Computed values

Task: estimate the r2SCAN result for N substituting for O (site 3 of 5) in MgCrO4 [C2/m] (1 in 32).
Answer: net spin magnetization integrated over the cell 1 Bohr magnetons and maximum atom-resolved spin moment 0.591 Bohr magnetons

Q: What does vdW-DF-C09 give for a (110)-oriented surface of CaYPt2 [P4/mmm, #123] (4.9 Å slab)?
A: The work function Φ is 2.61 eV.

Q: What does PBEsol give for a (110)-oriented surface of SrCaAg [I4mm, #107] (10.7 Å slab)?
A: The work function Φ is 2.73 eV.

Q: What does HSE06 give for SrLaTeSe [R3m, #160]?
A: The DOS within ~0.4 eV of EF is 0.381 states/eV per atom.

Q: What does PET-MAD-S 1.6 (machine-learned potential) give for V4MoIr5 [P4/mmm, #123] (remark: without LO-TO splitting)?
A: The top zone-centre optical mode is 292 cm-1.

In the lab, bulk YB2C2 (P4/mbm) shows a band gap of 0 eV (a metal, no gap).
Q: What does HSE06 give for the (101) surface of YB2C2 [I4/mcm] (10.6 Å film)?
A: The calculated E_gap is 0.00 eV.

Q: What does r2SCAN give for an As-on-Ge substitution (As_Ge) (site 8 of 8) in Sn3Ge8Si [Cm, #8] (substitution level 1/24)?
A: The calculated highest occupied to lowest unoccupied eigenvalue gap is 0.000 eV.

Q: What does r2SCAN give for Sr8RuIrO12 [R-3, #148]?
A: The volume per atom is 14.9 Å³ per atom.

Q: What does GFN1-xTB (tight binding) give for N substituting for P in B4PAs2Sb [Pmm2] (1 in 8)?
A: The calculated largest gap near EF is 1.022 eV and the calculated highest occupied to lowest unoccupied eigenvalue gap is 1.022 eV.

Task: estimate the r2SCAN result for a (100)-oriented surface of lanthanum diantimonide (LaSb2) [P4/nmm, #129] (13.6 Å slab).
Answer: E_surf 0.42 J/m2

Q: What does PBEsol give for WRuIr2O8 [Cmm2, #35]?
A: The DOS within ~0.4 eV of EF is 0.499 states/eV per atom.

Q: What does rVV10 give for an ultrathin sheet of SrH2S2 [P-3m1, #164] (4-layer stack)?
A: The ionisation energy is 5.29 eV.

Q: What does r2SCAN+rVV10 give for a Sr-on-Ca substitution (Sr_Ca) (20-fold site) in Ca3PtNi8 [R-3m, #166] (substitution level 1/9)?
A: The DOS within ~0.4 eV of EF is 0.827 states/eV per atom, the spin polarization near the Fermi level is -50.44 %, the net spin magnetization integrated over the cell is 9.392 Bohr magnetons and the maximum atom-resolved spin moment is 0.522 Bohr magnetons.

Q: What does WC give for a (010)-oriented surface of CsCNSe [Pnma, #62] (15.9 Å slab)?
A: The ionisation energy is 5.05 eV.

Q: What does MS-B86bl give for a neutral Mo vacancy defect (v_Mo) (next to 8 Mo) in NbMo3 [P4/mmm, #123] (in the niobium-rich limit, using a cell of 32 atoms) (remark: doubtful: it includes the strain energy of another functional's geometry)?
A: The ΔEf is 4.31 eV.

Task: estimate the TM result for an ultrathin sheet of HfMoSn3Se10 [Cm, #8] (1 layer thick) (remark: doubtful: it includes the strain energy of another functional's geometry).
Answer: E_f -0.55 eV atom⁻¹